Computed values

With r2SCAN meta-GGA, we obtain for Mg replacing Al (MgAl) (site 2 of 4) in kyanite (Al2O5Si) (on 1 of 8 sublattice sites) an a-axis lattice constant of 5.618 Å, a b of 7.156 Å, a unit-cell parameter c of 7.899 Å, an average bond length at the dopant site (6 nearest neighbors) of 2.025 Å and a relative change in volume per atom of 1.831 %.
With GGA-PBEsol, we obtain for AlGa2InO6 [Cm, no. 8] an a-axis lattice constant of 12.32 Å, a b of 3.073 Å, a unit-cell parameter c of 5.985 Å, a theoretical density of 5.707 g/cm^3, a ⟨d_NN⟩ of 1.889 Å and an average bond length from Al to its 6 closest atoms of 1.960 Å.
With r2SCAN+rVV10, we obtain for Ge3Sb2Se6 [Cm, no. 8] an a-axis lattice constant of 6.787 Å, a b of 3.919 Å and a unit-cell parameter c of 20.73 Å.
With GGA-PBEsol, we obtain for Zr replacing Ti (ZrTi) in CNNbTi [R3m, no. 160] (on 1 of 7 sublattice sites) an a-axis lattice constant of 3.079 Å, a unit-cell parameter c of 15.21 Å, an average bond length at the dopant site (6 nearest neighbors) of 2.220 Å and a relative change in volume per atom of 1.956 %.
With GGA-PBEsol, we obtain for Co4GeSi3 [R3, no. 146] an a-axis lattice constant of 6.271 Å and a unit-cell parameter c of 7.732 Å.
With r2SCAN meta-GGA, we obtain for F replacing O (FO) (3-fold site) in Cu7InO4 [C2/m, no. 12] (on 1 of 8 sublattice sites) an a-axis lattice constant of 6.042 Å, a b of 5.945 Å, a unit-cell parameter c of 9.451 Å, an average bond length at the dopant site (3 nearest neighbors) of 2.068 Å and a relative change in volume per atom of -1.406 %.
Calculations on Ga5As4Sb [Cm] with GGA-PBE yield an a-axis lattice constant of 13.73 Å, a b of 4.148 Å, a unit-cell parameter c of 10.14 Å, a theoretical density of 5.090 g/cm^3, a ⟨d_NN⟩ of 2.513 Å and an angle between the a and c axes of the conventional cell of 119.6 degrees.
With r2SCAN meta-GGA, we obtain for Ca2Cu6P5 [I4/mmm] an a-axis lattice constant of 3.992 Å and a unit-cell parameter c of 24.43 Å. In the lab, Ca2Cu6P5 (I4/mmm) shows a = 4.015, c = 24.657 Å.
With GGA-PBE, we obtain for Ba replacing Cs (BaCs) in CsLiO4S [P6_3, no. 173] (on 1 of 4 sublattice sites) an a-axis lattice constant of 5.371 Å, a unit-cell parameter c of 9.479 Å, an average bond length at the dopant site (9 nearest neighbors) of 3.053 Å and a relative change in volume per atom of -0.308 %.
With GGA-PBE, we obtain for C substituting for N (site 5 of 8) in Si3Ge3N8 [Pm] (12.5% C) an a-axis lattice constant of 7.958 Å, a b of 3.054 Å, a unit-cell parameter c of 7.907 Å, an average bond length at the dopant site (3 nearest neighbors) of 1.836 Å and a relative change in volume per atom of 2.767 %.
Calculations on GaLi2PTe [P4/mmm, no. 123] with GGA-PBE yield an a-axis lattice constant of 3.622 Å and a unit-cell parameter c of 7.802 Å.
With GGA-PBEsol, we obtain for CSi3 [Pm, no. 6] an a-axis lattice constant of 6.107 Å, a b of 3.321 Å and a unit-cell parameter c of 8.682 Å.
Calculations on Li2SnN2 [P-3m1] with GGA-PBEsol yield an a-axis lattice constant of 3.257 Å, a unit-cell parameter c of 5.441 Å, a theoretical density of 5.335 g/cm^3, a ⟨d_NN⟩ of 2.093 Å and a minimum distance between any two atoms of 2.054 Å.
Calculations on α-AlLiO2 with GGA-PBE yield an a-axis lattice constant of 2.830 Å, a unit-cell parameter c of 14.36 Å, a theoretical density of 3.298 g/cm^3, a ⟨d_NN⟩ of 1.981 Å and a minimum distance between any two atoms of 1.932 Å. When AlLiO2 (R-3m) is measured, a = 2.799, c = 14.18 Å and the density is 3.401 g/cm³ (α).
Calculations on Cl replacing Se (ClSe) in a sheet of Ga2SSe (on 1 of 8 sublattice sites) with GGA-PBE (remark: doubtful: the k-mesh, or the interpolation on it, may be too coarse) yield an a-axis lattice constant of 3.741 Å, a b of 6.529 Å, an average bond length at the dopant site (3 nearest neighbors) of 2.570 Å and a per-atom area change ΔA/A_0 of 1.352 %.
Calculations on N5Sc4Y [C2/m, no. 12] with r2SCAN meta-GGA yield an a-axis lattice constant of 10.75 Å, a b of 3.240 Å, a unit-cell parameter c of 7.952 Å, a theoretical density of 4.666 g/cm^3, a ⟨d_NN⟩ of 2.229 Å and an angle between the a and c axes of the conventional cell of 119.5 degrees.